rhombohedral Al2 Mg3 O6 (R3m, No. 160), neutral $\mathrm{V_{Mg}}$ (site 2 of 3), cell size N$_{atoms}$ = 44
functional: r²SCAN
average outward breathing displacement of the defect's nearest neighbours: 0.211 angstrom
maximum change in position of a host atom: 0.247 angstrom

trigonal Ga1 N3 Sc2 (P-3m1, No. 164), (10-10) slab, t$_{film}$ = 8.2 Å
functional: GGA-PBE
ionisation energy: 4.24 eV

S4 Sn1 Ta1, $\mathrm{Y_{Ta}}$ in a sheet, substituted fraction x = 1/6
functional: r²SCAN
N(E) within ~0.4 eV of E$_F$: 0.254 states/eV per atom

Au3In (Pmmn), (100) surface, 4.7 Å film
functional: PET-OMat-S (machine-learned potential)
surface energy σ: 0.53 J/m2

monoclinic Ge1 O8 Ti3 (P2/m, No. 10), neutral $\mathrm{V_{Ti}}$ (site 2 of 2), cell size N$_{atoms}$ = 48
functional: rev-vdW-DF2
remark: doubtful
total spin magnetic moment of the cell: 0.013 Bohr magnetons

Mo1 Te2, nanosheet
functional: HSE06@PBE
ionisation energy: 4.97 eV

galena (PbS) (Fm-3m), (001) surface, 14.9 Å film
functional: revTPSS
EA: 3.45 eV
lab value: PbS (Fm-3m): electron affinity 4.6 eV (300 K)

orthorhombic O2 Zr1 (Pca2$_1$, No. 29), (100) slab, t$_{film}$ = 13.3 Å
functional: GGA-PBE
calculated direct band gap: 3.645 eV
lab value: bulk O2 Zr1 (monoclinic, P21/c): smallest direct gap 5.3 eV (electron energy loss spectroscopy)

rhombohedral Ge1 Mg2 O6 Si1 (R3, No. 146), neutral $\mathrm{V_{Mg}}$ (site 1 of 2), cell size N$_{atoms}$ = 40
functional: HSEsol
calculated largest spacing between adjacent energy levels near the Fermi level: 5.076 eV
calculated HOMO-LUMO gap: 0.238 eV
total spin magnetic moment of the cell: 2 Bohr magnetons
largest local spin magnetic moment μ$_{spin}$: 0.305 Bohr magnetons

Ga5P2As2Sb (R3m), (11-20) surface, 6.1 Å film
functional: PBE+D3
ionisation energy: 5.07 eV

cubic S4 Y2 Zn1 (Fd-3m, No. 227), neutral $\mathrm{Y_{Zn}}$, supercell size: 28 atoms, reference: pure elements
functional: GGA-PBEsol
formation energy E$_f$: -2.45 eV

orthorhombic Mo1 Nb1 S8 W2 (Pmm2, No. 25), neutral $\mathrm{O_{i}}$, cell size N$_{atoms}$ = 24
functional: GGA-PBE
remark: doubtful
N(E) within ~0.4 eV of E$_F$: 0.263 states/eV per atom

orthorhombic Al2 B2 N3 P1 (Imm2, No. 44)
functional: PBE+D3(BJ)
calculated band gap: 0.00 eV

rhombohedral Al2 S3 (R-3c, No. 167), neutral $\mathrm{S_{Al}}$, cell size N$_{atoms}$ = 30
functional: LDA
total spin magnetic moment of the cell: 0.937 Bohr magnetons
largest local spin magnetic moment μ$_{spin}$: 0.215 Bohr magnetons

tetragonal Ge1 Si1 W1 (I4mm, No. 107), neutral $\mathrm{Si_{Ge}}$, supercell size: 27 atoms, reference: pure elements
functional: SevenNet-l3i5 (machine-learned potential)
formation energy E$_f$: -0.59 eV

Bi1 In1, slab cut parallel to the (110) plane, thickness ~10 Å, N replacing the outermost Bi atoms
functional: PW91
remark: doubtful
vacuum work function: 3.74 eV

rhombohedral Bi1 Sb1 Te3 (R3m, No. 160), nanosheet, layer count 2
functional: r2SCAN+rVV10
calculated direct band gap: 0.617 eV

monoclinic Al1 Ga1 In1 P3 (Cm, No. 8)
functional: PET-OMat-S (machine-learned potential)
V/N: 22.6 Å^3/atom

trigonal Co1 Ni2 Si6 (P-3m1, No. 164), (11-20) slab, t$_{film}$ = 7.6 Å
functional: GGA-PBE
N(E) within ~0.2 eV of E$_F$: 0.275 states/eV per atom

monoclinic Al1 As5 Ga2 In2 (Cm, No. 8), $\mathrm{Hg_{In}}$ (site 1 of 2), substituted fraction x = 1/6
functional: GGA-PBEsol
energy of substitution: 1.02 eV

monoclinic Ge1 Si4 Sn5 (Cm, No. 8)
functional: r²SCAN
N(E) within ~0.4 eV of E$_F$: 0.151 states/eV per atom

hexagonal B1 N1 (P-6m2, No. 187), neutral $\mathrm{V_{B}}$ (site 1 of 2), cell size N$_{atoms}$ = 48
functional: LDA
total spin magnetic moment of the cell: 3 Bohr magnetons
largest local spin magnetic moment μ$_{spin}$: 0.726 Bohr magnetons

trigonal As3 B1 Ga2 (P3m1, No. 156), (11-20) slab, t$_{film}$ = 7.7 Å
functional: PBE+D3(BJ)
calculated direct band gap: 1.048 eV

monoclinic Al1 Ga1 In2 N4 (Pm, No. 6)
functional: GGA-PBE
bulk modulus: 149 GPa